First-principles data

Within HSE06 hybrid DFT, TlAsS2 [P21/c] (r2SCAN+rVV10 optimized structure) is found to have a theoretical band-gap energy of 2.2 eV. In the lab, TlAsS2 (P21/c) shows a band gap of 2.25 eV (lorandite, single crystal, polarized optical spectroscopy).
GdVO4 [I41/amd] was studied in r2SCANh, where its E_form equals -3.3 eV per atom.
LiLuF4 [I41/a] was studied in PET-OMat, Reuss's bound at 300 K, on a structure that the potential relaxed and DFT didn't, where its K0 equals 81 GPa. In the lab, it shows a bulk modulus of 85 GPa (tetragonal I4_1/a, Birch-Murnaghan fit to experimental P-V data).
Within r2SCAN-L, MnP-type palladium monogermanide is found to have a lattice constant a of 5.829 Å, a cell length b of 3.571 Å and a cell parameter along the c axis of 6.323 Å. In the lab, it shows a = 5.782, b = 3.481, c = 6.259 Å (diffraction, on the paper's own axes).
Within rVV10, BaAl4Se7 [Pc] is found to have an E_form of -1.1 eV per atom.
Ti2GaN [P63/mmc] was studied in r2SCAN+D4, where its polycrystalline shear modulus G equals 123 GPa, its isotropic Young's modulus equals 299 GPa, its effective isotropic Poisson ratio equals 0.215, its C11 equals 333 GPa, its C12 equals 83.7 GPa and its C13 equals 108 GPa.
Within PBE0, NiSO4·H2O [C2/c] (remark: in its own antiferromagnetic order) is found to have a net magnetization of 0.0 μB per atom.
Within revPBE+D3, pyrite-type osmium ditelluride is found to have a lattice constant a of 6.376 Å. Experimentally, it has a = 6.37 Å (C2 (pyrite type)).
Pb4V2O4(Se2O5)(SeO3)4 [Fdd2] was studied in MS2, where its E_form equals -1.3 eV per atom.
pentasilver orthoperiodate [R-3c] was studied in vdW-DF2, where its E_form equals -0.3 eV per atom.
Within r2SCAN+rVV10, corrected for spin-orbit coupling, tetragonal thallium indium selenide [I4/mcm] is found to have an E_form of -0.6 eV per atom.
tetragonal SrC2 [I4/mmm] was studied in DFT (PBE), where its E_form equals 0.0 eV per atom. When it is measured, the formation enthalpy is -18 kcal/mol (298 K).
Within LAK, chromium aluminium carbide MAX phase [P63/mmc] is found to have a lattice constant a of 2.866 Å and a cell parameter along the c axis of 13.328 Å. In the lab, it shows a = 2.859, c = 12.814 Å (hexagonal 211 MAX phase, ceramic, low-incidence XRD).
Within SCAN, barium copper sulfide fluoride [P4/nmm] is found to have an E_form of -2.3 eV per atom.
trirutile zinc antimonate was studied in vdW-DF2, where its volume per atom equals 12 Å³ per atom. In experiments on ZnSb2O6 (P42/mnm), the volume is 11.19 Å³/atom (diffraction).
Within SCAN, L10 TiRh is found to have a sound velocity, longitudinal of 5.90 km s⁻¹, a shear sound velocity of 2.69 km s⁻¹ and a θD of 368 K. Experiment gives TiRh (phase not stated) a Debye temperature of 383 K (calorimetric).
Within r2SCANh, wurtzite cadmium(II) selenide (remark: without LO-TO splitting) is found to have a highest optical phonon frequency at Γ of 187 cm-1.
cubic strontium metagermanate was studied in r2SCAN meta-GGA, where its E_form equals -2.4 eV per atom.
Within HSE06 with spin-orbit coupling, disilver chromate [Pnma] (using the r²SCAN-relaxed structure) is found to have a theoretical smallest direct band-gap energy Eg,dir of 2.53 eV.
scheelite-type lithium gadolinium tetrafluoride was studied in DFT-LDA, where its theoretical band-gap energy equals 4.6 eV.
Within DFT (PBE), dithallium oxide [R-3m] is found to have an E_form of -0.6 eV per atom. In experiments on it, the formation enthalpy is -42 kcal/mol (298 K).
Within DFT (PBE), potassium lead chloride [P21/c] (remark: it relaxed far from the starting structure) is found to have a volume per atom of 29 Å³ per atom. Experimentally, it has a volume of 27.44 Å³/atom (diffraction).
Within revPBE+D3, hexagonal diiron phosphide is found to have a C33 of 340 GPa, a C44 of 133 GPa and a C66 of 112 GPa.
CuCrO2 [R-3m] was studied in rev-vdW-DF2, where its K0 equals 154 GPa. When it is measured, the bulk modulus is 156 GPa (3-layer polytype, powder, synchrotron XRD in diamond anvil cell).
Within G₀W₀@r2SCAN, bismuth tellurium iodide [P3m1] (r2SCAN+rVV10 optimized structure) is found to have a theoretical band-gap energy of 1.9 eV. Experimentally, BiTeI (P3m1) has a band gap of 0.38 eV.
Within r2SCANh, tetragonal CsPb2Br5 [I4/mcm] (on the r2SCAN+rVV10 structure) is found to have a theoretical smallest direct band-gap energy Eg,dir of 4.22 eV.
Within rVV10, A15-type V3Ge is found to have a K0 of 184 GPa. Measurements on it find a bulk modulus of 170 GPa (300 K).
OsAl2 [I4/mmm] was studied in r2SCAN meta-GGA, where its lattice constant a equals 3.154 Å and its cell parameter along the c axis equals 8.304 Å. In the lab, OsAl2 (I4/mmm) shows a = 3.162, c = 8.302 Å (MoSi2 type).
galena (lead sulphide) [Fm-3m] was studied in revTPSS, where its sound velocity, longitudinal equals 3.59 km s⁻¹, its shear sound velocity equals 2.00 km s⁻¹ and its θD equals 213 K. When it is measured, the longitudinal speed of sound is 3460 m/s (NaCl type), the transverse speed of sound is 2.049 km/s (295 K, Voigt-Reuss-Hill average of measured elastic constants) and the Debye temperature is 227 K (cubic, single crystal).
Within r2SCAN meta-GGA, η-AuSn4 [Ccce] is found to have an E_form of 0.0 eV per atom. When AuSn4 (η, PtSn4 type, Aea2) is measured, the formation enthalpy is -39.5 kJ/mol.
diiridium trisulfide [Pbcn] was studied in r2SCAN+D4, where its E_form equals -0.5 eV per atom. As measured, it has a formation enthalpy of -234 kJ/mol.
Within r2SCAN+D4, vanadium oxymonochloride [Pmmn] (remark: in its own antiferromagnetic order) is found to have a net magnetization of 0.0 μB per atom.